Y3IrO (Cmcm) by r²SCAN => calculated band-gap energy 0.00 eV
CrV3Ti2B2C4 (Amm2, No. 38) by GGA-PBEsol => calculated band-gap energy 0.00 eV
WO3 (P6_3cm, No. 185) by HSE => calculated band-gap energy 3.49 eV; vs experimental value: WO3 (P21/c): band gap = 2.7 eV (indirect)
ordered Hg0.45Zn0.55Se0.8S0.2 (I-4, No. 82) by G0W0 with spin-orbit coupling => calculated band-gap energy 1.21 eV
W12IrAl7O48 (P1, No. 1) by HSE => calculated band-gap energy 3.91 eV
CrHf15Mg16B64 (P6/mmm, No. 191) by r²SCAN => calculated band-gap energy 0.00 eV
InSbO2F4 (P2_1/c, No. 14) by HSE => calculated band-gap energy 3.10 eV
Ni2TiMgSb2 (I-42d, No. 122) by HSE => calculated band-gap energy 0.53 eV; vs experimental value: Ni2TiMgSb2 (alloy, F-43m): band gap = 0.22 eV (thermal activation of electrical conductivity)
Pb2RbI4Br (I4/mcm, No. 140) by vdW-DF3-opt2 => calculated band-gap energy 2.28 eV
Al2Ga2CuLi3Ge8N16 (P1, No. 1) by DD-r2SCANH with spin-orbit coupling => calculated band-gap energy 3.19 eV
MgZrN2 (I41/amd) by HSE => calculated band-gap energy 1.59 eV
MgC2O4 (P21/c) by r²SCAN => calculated band-gap energy 4.01 eV
Y2Te3 (Fddd, No. 70) by HSE => calculated band-gap energy 1.17 eV
Al3FeZrSc (R3m, No. 160) by r²SCAN => calculated band-gap energy 0.00 eV
Zn2PN3 (Cmc21) by HSE => calculated band-gap energy 4.16 eV; vs experimental value: band gap = 3.7 eV (powder, diffuse reflectance)
Ag3In2P3O12 (R-3c, No. 167) by HSE => calculated band-gap energy 3.69 eV
orthorhombic AlLuO3 by DD-r2SCANH with spin-orbit coupling => calculated band-gap energy 9.15 eV
Bi3LuO6 (R-3, No. 148) by HSE => calculated band-gap energy 3.61 eV
Ca2LaReO12P2 (I4_1/amd, No. 141) by HSE => calculated band-gap energy 3.24 eV
Al2CaS4 (Pnma, No. 62) by r²SCAN => calculated band-gap energy 3.36 eV; vs experimental value: Al2CaS4 (Fddd): band gap = 4.83 eV (single crystal, 13 K, optical absorption)
BaTeI (Immm, No. 71) by HSE => calculated band-gap energy 1.60 eV
Sn2AlAgS4 (P2_1/c, No. 14) by HSE => calculated band-gap energy 2.44 eV
ordered Hf0.75Zr0.25O2 (C2/c, No. 15) by HSE => calculated band-gap energy 5.93 eV
ordered BeSiAs1.5P0.5 (C2, No. 5) by HSE => calculated band-gap energy 1.58 eV
Ba15GdMgSc15O40 (P1) by HSE => calculated band-gap energy 4.15 eV
LiInO2 (R-3m) by an optimally tuned hybrid with spin-orbit coupling => calculated band-gap energy 4.74 eV; vs experimental value: LiInO2 (I41/amd): optical gap = 4.0 eV (from a Tauc plot, at an unstated temperature, by diffuse reflectance, on a powder)
Cu2AgO4 (C2/m, No. 12) by r2SCANh => calculated band-gap energy 0.00 eV
CuKSe (P6_3/mmc, No. 194) by DD-r2SCANH with spin-orbit coupling => calculated band-gap energy 1.50 eV
MoNb2K2O6 (Amm2, No. 38) by HSE => calculated band-gap energy 1.82 eV
CsSr5N10 (P4/nmm) by HSE => calculated band-gap energy 0.00 eV
LiBiMg7Sn3O16 (P1) by r²SCAN => calculated band-gap energy 2.29 eV
Lu7AgGe4O20 (P1) by HSE => calculated band-gap energy 1.90 eV